First-principles data

Mg2Ir5BeB2 (space group P4/mbm) by r2SCAN → volume 12 Å³/atom
Zr$_{5}$HgBi$_{3}$ (space group P6$_{3}$/mcm, hexagonal) by r2SCAN → volume 23 Å³/atom
KLi$_{2}$Hg$_{3}$ (space group P6/mmm, hexagonal) by r2SCAN → volume 25 Å³/atom
NaBiP2S6 (space group P21) by r2SCAN → volume 23 Å³/atom
lithium cyanate (space group R3m, rhombohedral) by HSE06+D3 → volume 10 Å³/atom
Ba2TiSi2O8 (space group P4bm) by PBEsol → volume 14 Å³/atom; vs experiment: volume 14.54 Å³/atom (diffraction)
Cs$_{2}$SrH$_{4}$ (space group I4/mmm, tetragonal) by r2SCAN+rVV10 → volume 26 Å³/atom
PdAlO$_{2}$ (space group R$\bar{3}$m, rhombohedral) by r2SCAN → volume 10 Å³/atom